Simulation summary

When Cu2TaTi (space group No. 187) is calculated with PET-OMAD-S (machine-learned potential), the lowest optical phonon at the zone centre (negative if imaginary) is 63.93 cm⁻¹.
We ran DFT (LDA) on magnesium metagermanate (space group No. 12) and found that its hole mass (harmonic mean over directions) is 2.801 m_e.
We ran WC on Ca2GeSe3 (space group No. 164) and found that its hole mass (harmonic mean over directions) is 0.667 m_e.
We ran DFT (r2SCAN) on dicobalt silicide (space group No. 225) and found that its volume is 11.9 Å³/atom. As measured, Co2Si (Pnma) has a volume of 10.89 Å³/atom (diffraction).
We ran PET-OMat-S (machine-learned potential) on ordered In0.8Ga0.2As0.2P0.8 (space group No. 44) and found that its shear modulus (Hill average) is 32.34 GPa, its Young's modulus (Hill average) is 81.98 GPa, its Poisson's ratio (Hill average) is 0.267, its Vickers hardness (empirical estimate) is 4.884 GPa, its longitudinal speed of sound in a polycrystal is 4.669 km/s and its transverse speed of sound in a polycrystal is 2.631 km/s.
When NbSiAs (space group No. 129) (-1% biaxial strain in the (110) plane) is calculated with DFT (PBEsol), the density of states within about 0.2 eV of the Fermi level is 0.193 states/eV per atom, the Drude plasma energy (mean over directions) is 2.284 eV, the resistivity times mean free path, ρλ (mean over directions) is 41.80 10⁻¹⁶ Ω m², the energy relative to the unstrained cell is 4.188 meV/atom and the mean in-plane stress, positive in tension is -4.341 GPa.
When Te2O3F2 (space group No. 2) (-1% biaxial strain in the (001) plane) is calculated with rev-vdW-DF2, the calculated smallest direct gap is 3.513 eV.
We ran PET-OMAD-S (machine-learned potential) on chalcopyrite cadmium germanium diarsenide (space group No. 122) and found that its volume is 25.0 Å³/atom.
When SrMg2Y (space group Fm-3m) is calculated with DFT (r2SCAN), the energy of formation is -0.02 eV/atom.
When AgPt2V (space group No. 123) is calculated with hybrid DFT (HSE06), the lowest optical phonon at the zone centre (negative if imaginary) is 80.66 cm⁻¹.
When HfMgBaSe4 (space group No. 125) is calculated with DFT (PBEsol), the mean electron mass is 0.76 m_e.
When ZnN6 (space group No. 14) (+0.5% biaxial strain in the (100) plane) is calculated with r²SCAN+rVV10, the volume is 13.4 Å³/atom.
We ran revTPSS on Ni5Mn (space group No. 187) and found that its calculated band gap is 0.00 eV.
When Nb2Pb2O7 (space group No. 36) is calculated with hybrid DFT (HSE06) (remark: doubtful: two programs disagree under PBEsol), the lattice constant b is 27.09 Å.
We ran r²SCAN+D3(BJ) on Sn2O3 (space group P21/c) (-2.25% biaxial strain in the (001) plane) and found that its energy relative to the unstrained cell is 10.06 meV/atom and its mean in-plane stress, positive in tension is -5.261 GPa.
When TiW5N6 (space group No. 187) is calculated with hybrid DFT (HSE06), the volume is 9.9 Å³/atom.
We ran rVV10 on Bi2STeCl2 (space group No. 156) (-1% uniaxial strain along [0001]) and found that its calculated band gap is 0.93 eV.
When La2SeF2Cl2 (space group No. 166) (-2.4% uniaxial strain along [1-100]) is calculated with r²SCAN+D3(BJ), the calculated band gap is 2.95 eV.
We ran mTASK on Zn6CuMn (space group No. 123) (-2% biaxial strain in the (001) plane) and found that its net moment is 0.48 μB/atom.
When HgPdAu6 (space group I4/mmm) is calculated with DFT (LDA) (remark: doubtful: it includes the strain energy of another functional's geometry), the energy of formation is -0.05 eV/atom.
When In3PtCe (space group No. 107) is calculated with DFT (PBEsol), the volume is 23.5 Å³/atom.
We ran DFT (r2SCAN) on ScAgO2 (space group No. 194) and found that its volume is 13.9 Å³/atom.
We ran PBEsol+D3(BJ) on GaAl2BN4 (space group I-42m) (-3% biaxial strain in the (001) plane) and found that its energy relative to the unstrained cell is 20.88 meV/atom and its mean in-plane stress, positive in tension is -12.07 GPa.
When MoV2P3 (space group No. 155) is calculated with rMS-RPBEl, the volume is 13.6 Å³/atom.
When SnSr3Li4GeN6 (space group No. 8) is calculated with hybrid DFT (HSE06), the calculated band gap is 3.03 eV.
When Al2GaIrSc3Ge2 (space group No. 38) is calculated with PET-OMat-S (machine-learned potential), the bulk modulus is 102 GPa.
When Li3IrO4 (space group Cmmm) is calculated with vdW-DF2 (remark: not the ground state), the energy of formation is -1.91 eV/atom.
We ran DFT (PBEsol) on Mo5Ti3 (space group No. 69) and found that its phonon-limited resistivity at 300 K is 16.0 μΩ cm.
We ran hybrid DFT (HSE06) on B3Al2P2Sb3 (space group No. 160) and found that its energy of formation is -0.09 eV/atom.
When InNa2SbIBr5 (space group No. 1) is calculated with DFT (r2SCAN), the volume is 34.7 Å³/atom.
When ordered Cs0.5Rb0.5NaTiO3 (space group No. 38) (+1.2% uniaxial strain along [100]) is calculated with DFT (r2SCAN), the energy relative to the unstrained cell is 1.388 meV/atom and the uniaxial stress, positive in tension is 2.425 GPa.
We ran WC on Bi2LaO4Br (space group No. 123) and found that its calculated smallest direct gap is 1.717 eV.